Calculations on Ca2LaBiO6 in R-3 with r2SCAN yield an incompressibility of 114 GPa.

With GAM, we obtain for TaHfO4 in P4/nmm (external pressure of 5 GPa) (remark: doubtful: the average over energy may be far from the value at the Fermi level itself, and can even change the other way) an electronic DOS in a window of about ±0.4 eV centered on the Fermi energy of 0.688 states/eV per atom.

With r²SCAN+D3(BJ), we obtain for C9H9NO2 in P-1 (remark: doubtful) a hole eff. mass (directional harmonic avg.) of 9.002 m₀.

Calculations on LaSb2 in P4/nmm with HSE06 yield an E_form of -0.9 eV/atom. In the lab, LaSb2 (Cmce) shows a formation enthalpy of -276 kJ/mol (300 K, direct-reaction isoperibol calorimetry).

Calculations on WTa7 in Cmmm (-2% [100] uniaxial strain) with EAM (force field) yield an atomic volume of 18 Å³ per atom.

Calculations on MgCuAgSiS4 in I-4 with r2SCAN yield a me* of 0.26 m₀.

With PET-MAD-S 1.6 (machine-learned potential), we obtain for Ga2PtSrSi in I4mm a min. optical phonon freq. at Γ (imag. as negative) of 103.9 cm-1.

Calculations on Bi2Hg3S2Cl8 in C2/m (+1.6% equibiaxial strain in (100), other strain components zero) with r²SCAN+D3(BJ) yield a hole eff. mass (directional harmonic avg.) of 1.639 m₀, a strain energy per atom of 2.343 meV atom⁻¹ and an avg. in-plane stress (+ = tension) of 1.015 GPa.

Calculations on ZnGaInO4 in R3m (+1.5% isotropic strain within the (11-20) plane) with r²SCAN+D4 yield a hole eff. mass (directional harmonic avg.) of 1.208 m₀.

With PET-OMat-S+D3(BJ) (machine-learned potential), we obtain for C24H16F4I2N2 in P-1 (+1.2% [010] uniaxial strain) a strain energy per atom of 0.046 meV atom⁻¹ and a uniaxial stress σ (positive in tension) of 0.117 GPa.

With PBEsol, we obtain for Pt3Co in C2/m (all spins aligned parallel) a net magnetic moment μ of 0.7 μ_B/atom. Experimentally, Co0.25Pt0.75 (Pm-3m) has a saturation moment per atom of 0.7 μB.

With rev-vdW-DF2, we obtain for MoW2Se6 in P-6m2 (external pressure of 2 GPa) a me* of 0.51 m₀.

With r2SCAN, we obtain for SrGa2As2 in P63/mmc (on the lattice of SrGa2P2) a C33 of 145.7 GPa, a C44 of 51.71 GPa, a Poisson's ratio (Hill) of 0.255, an aggregate compressional wave velocity VP of 5.236 km s⁻¹, a polycrystalline transverse sound velocity of 3.005 km s⁻¹ and an elastic-constant Debye temperature TD of 352.7 K.

With r²SCAN+D3(BJ), we obtain for Ti2SSe3 in P-1 a density ρ of 4.622 g/cc, a nearest-neighbor distance averaged over all atoms of 2.470 Å, an a-axis length of 6.522 Å, a lattice parameter b of 6.994 Å, a c of 6.995 Å and an avg. NN distance at the Ti site (6 neighbors) of 2.515 Å.

Calculations on CdZn2S3 in Cmc21 with RS-DDH yield a computed direct band gap of 3.121 eV.

Calculations on ZnHg3Te4 in Pmm2 with PBEsol+D3(BJ) (remark: doubtful: it includes the strain energy of another functional's geometry) yield a total energy with respect to the I-42m-ordered phase of 2.795 meV atom⁻¹.